Calculated properties

According to HSEsol, rhombohedral LiCa₂AgCl₆ (lithium calcium silver chloride) (R3, #146) (at 0.5 GPa) has a computed electronic band gap of 5.13 eV.

According to rev-vdW-DF2, rhombohedral Mo1 S2 Se2 V1 (R3m, #160) ((0001) biaxial strain, ε = -0.8%) has a computed electronic band gap of 0.00 eV.

According to HSE06, monoclinic ordered Mg₀.₁Cd₀.₃Zn₀.₆S (Pm, #6) has a computed electronic band gap of 2.71 eV.

According to LDA, CaAl2As2 (R-3m) (+5.4% shear strain between [1-100] and [11-20]) has a computed electronic band gap of 0.00 eV.

At the HSE12s level, cubic intermetallic Rh₇Li (Fm-3m, #225) shows a computed electronic band gap of 0.00 eV.

At the LDA level, monoclinic Ge4 Si7 Sn1 (Cm, #8) ((010) biaxial strain, ε = -1%) (remark: doubtful: the gap is so narrow that the bands may be crossed or inverted) shows a computed electronic band gap of 0.06 eV.

According to HSE06+D3, ε-InSe (P-6m2, #187) (uniaxial strain ∥ [11-20]: +2.4%) has a computed electronic band gap of 1.03 eV. In the lab, unstrained InSe (P-6m2) shows a band gap of 1.31 eV (4 K, near-band-edge photoluminescence peak).

According to HSE06+D3(BJ), monoclinic Hf1 S1 Te5 Zr2 (Cm, #8) ((001) in-plane biaxial strain of +1%, no out-of-plane cell relaxation) has a computed electronic band gap of 0.00 eV.

According to DD-r²SCANH, tetragonal Cl5 Mo1 O1 Rb2 (I4mm, #107) ((110) biaxial strain, ε = +2%) has a computed electronic band gap of 4.68 eV.

According to PBEsol, Cd6S5Te (R3) (at 1.5 GPa) has a computed electronic band gap of 0.88 eV.

According to HSE06, orthorhombic As1 Ga6 P5 (C222, #21) has a computed electronic band gap of 2.16 eV.

At the OFR2 level, TiNb6In (Amm2) shows a computed electronic band gap of 0.00 eV.

At the DD-PBE0 level, Na2AlH5 (P4/mmm) (+3.6% biaxial strain in the (110) plane) shows a computed electronic band gap of 4.24 eV.

At the HSEsol level, rhombohedral ZnSnN₂ (zinc tin nitride) (R3m, #160) (space group Cm before optimization) shows a computed electronic band gap of 0.00 eV.

According to rMGGAC, tetragonal intermetallic Mg₂Pt₂ZnIn (P-4m2, #115) (at 8 GPa) has a computed electronic band gap of 0.00 eV.

According to HSE06, ZnHg3Se2Te2 (Cmm2) has a computed electronic band gap of 0.32 eV.

At the LDA level, monoclinic As1 S1 Sc4 Se1 Te1 (P2/m, #10) (fixed Sc₄SbTeSeS cell) shows a computed electronic band gap of 0.00 eV.

At the HISS level, cubic Ca₆Bi₂O (calcium bismuth oxide) (Fm-3m, #225) shows a computed electronic band gap of 0.00 eV.

At the MS1 level, Hf3Rh4Ni (P4/mmm) (on the lattice of Ti3Rh4Ni) shows a computed electronic band gap of 0.00 eV.

According to r²SCAN+D3(BJ), rhombohedral As1 S3 Sb3 (R-3m, #166) ((0001) biaxial strain, ε = +1.5%) has a computed electronic band gap of 0.00 eV.

At the HSE06 level, tetragonal intermetallic TaNbCo₃Al₃ (P4mm, #99) shows a computed electronic band gap of 0.00 eV.

According to HSE06@PBE, Ga4TeSe3 (P63mc) (+1.5% uniaxial strain along [1-100], other dimensions held) has a computed electronic band gap of 0.93 eV.

At the RS-DDH level, Sc4SiGeO10 (I-4m2) (+4.5% shear strain between [110] and [001]) shows a computed electronic band gap of 5.38 eV.

At the r2SCAN level, tetragonal intermetallic Ta₃PdAu₂ (P4/mmm, #123) shows a computed electronic band gap of 0.00 eV.